Calculated properties

hcp Li [P63/mmc], +2.4% biaxial strain in the (11-20) plane | GGA-PBEsol (remark: without LO-TO splitting) | ω$_{max}$(Γ): 299 cm^-1
zinc-blende indium arsenide [F$\bar{4}$3m, No. 216], uniaxial strain ∥ [111]: -0.75% | GGA-PBEsol (remark: without LO-TO splitting) | ω$_{max}$(Γ): 210 cm^-1; vs measured: unstrained InAs (F-43m): highest zone-centre phonon = 221.8 cm⁻¹ (polycrystal, 295 K, micro-Raman)
Hf$_3$Ge$_3$N$_8$ [R3, No. 146] | PET-MAD-S 1.6 (machine-learned potential) (remark: without LO-TO splitting) | ω$_{max}$(Γ): 836 cm^-1
CdZnSe2 [P63mc] | r²SCAN (remark: without LO-TO splitting) | ω$_{max}$(Γ): 233 cm^-1
B2 cobalt aluminide [Pm$\bar{3}$m, No. 221] | r²SCAN (remark: without LO-TO splitting) | ω$_{max}$(Γ): 350 cm^-1
VCoSi$_2$ [P4/mmm, No. 123] | PET-OMat-S (machine-learned potential) (remark: without LO-TO splitting) | ω$_{max}$(Γ): 397 cm^-1
CuTaO$_3$ [Cmcm, No. 63] | GGA-PBEsol (remark: without LO-TO splitting) | ω$_{max}$(Γ): 834 cm^-1
Mn$_2$Co$_4$GeSb [R$\bar{3}$m, No. 166] | PET-OMat-S (machine-learned potential) (remark: without LO-TO splitting) | ω$_{max}$(Γ): 253 cm^-1
SiSn [P63mc], +1% uniaxial strain along [1-100] | PET-MAD-S 1.6 (machine-learned potential) (remark: without LO-TO splitting) | ω$_{max}$(Γ): 339 cm^-1
MgZn$_2$O$_3$ [R3, No. 146], pressurized to 15 GPa | GGA-PBEsol (remark: without LO-TO splitting) | ω$_{max}$(Γ): 652 cm^-1
rutile hafnium oxide [P4$_2$/mnm, No. 136] | GGA-PBEsol (remark: without LO-TO splitting) | ω$_{max}$(Γ): 799 cm^-1; vs measured: HfO2 (P21/c): highest zone-centre phonon = 773 cm⁻¹ (Raman scattering)
Ga$_3$NPAs [P3m1, No. 156] | MACE-MPA-0 (machine-learned potential) (remark: without LO-TO splitting) | ω$_{max}$(Γ): 504 cm^-1
In$_4$SbP$_3$ [P$\bar{4}$3m, No. 215] | GGA-PBE (remark: without LO-TO splitting) | ω$_{max}$(Γ): 283 cm^-1
GaAlAsSb [P3m1, No. 156] | GGA-PBEsol (remark: without LO-TO splitting) | ω$_{max}$(Γ): 327 cm^-1
In$_3$GaSe$_4$ [I$\bar{4}$2m, No. 121], in the unit cell of In$_3$GaTe$_4$ | PET-MAD-S 1.6 (machine-learned potential) (remark: without LO-TO splitting) | ω$_{max}$(Γ): 233 cm^-1
MgSnSeTe [P4/mmm] | PET-MAD-S 1.6 (machine-learned potential) (remark: without LO-TO splitting) | ω$_{max}$(Γ): 173 cm^-1
MnCoPtNi [Pmm2] | PET-OMat-S (machine-learned potential) (remark: without LO-TO splitting) | ω$_{max}$(Γ): 232 cm^-1
Pb$_2$WReO$_6$ [Fm$\bar{3}$m, No. 225] | CHGNet 0.3.0 (machine-learned potential) (remark: without LO-TO splitting) | ω$_{max}$(Γ): 835 cm^-1
Cu2InGaO4 [P-3m1], +1.5% uniaxial strain along [0001], other dimensions held | MACE-MPA-0+D3(BJ) (machine-learned potential) (remark: without LO-TO splitting) | ω$_{max}$(Γ): 646 cm^-1
Zn$_2$SSe [P6$_3$mc, No. 186], (0001) in-plane biaxial strain of +2% | GGA-PBE (remark: without LO-TO splitting) | ω$_{max}$(Γ): 312 cm^-1
Ta$_5$Nb [Pmmm, No. 47] | PET-MAD-S 1.6 (machine-learned potential) (remark: without LO-TO splitting) | ω$_{max}$(Γ): 183 cm^-1
ScTaO4 [P-4m2] | SevenNet-l3i5 (machine-learned potential) (remark: without LO-TO splitting) | ω$_{max}$(Γ): 672 cm^-1
MgZnSe$_2$ [P3m1, No. 156], uniaxial strain ∥ [0001]: +0.75% | GGA-PBEsol (remark: without LO-TO splitting) | ω$_{max}$(Γ): 290 cm^-1
Ge3Si [R-3m], +1% biaxial strain in the (0001) plane | GFN1-xTB (tight binding) (remark: without LO-TO splitting) | ω$_{max}$(Γ): 377 cm^-1
w-aluminum nitride | r²SCAN (remark: without LO-TO splitting) | ω$_{max}$(Γ): 740 cm^-1; vs measured: AlN (F-43m): highest zone-centre phonon = 646 cm⁻¹ (film, infrared spectroscopic ellipsometry)
EuAg$_3$Hg$_2$ [Cmmm, No. 65] | SevenNet-0 (machine-learned potential) (remark: without LO-TO splitting) | ω$_{max}$(Γ): 141 cm^-1
CdHgTe$_2$ [P3m1, No. 156], [11$\bar{2}$0] axis strained by -3%, remaining dimensions unchanged | r²SCAN (remark: without LO-TO splitting) | ω$_{max}$(Γ): 148 cm^-1
Heusler AuCuZn$_2$ | revPBE (remark: without LO-TO splitting) | ω$_{max}$(Γ): 195 cm^-1
RbBe$_2$BO$_3$F$_2$ [R32, No. 155] | r²SCAN (remark: without LO-TO splitting) | ω$_{max}$(Γ): 1306 cm^-1
magnesium metasilicate (MgSiO$_3$) [R3c, No. 161] | MACE-MPA-0 (machine-learned potential) (remark: without LO-TO splitting) | ω$_{max}$(Γ): 823 cm^-1; vs measured: MgSiO3 (R-3): highest zone-centre phonon = 802 cm⁻¹ (powder, 293 K, Raman spectroscopy)
Al$_2$NP [R3m, No. 160], (0001) in-plane biaxial strain of +1.2% | vdW-DF-cx (remark: without LO-TO splitting) | ω$_{max}$(Γ): 631 cm^-1
MgZn3O4 [P3m1], +1% biaxial strain in the (0001) plane, other dimensions held | GGA-PBE (remark: without LO-TO splitting) | ω$_{max}$(Γ): 557 cm^-1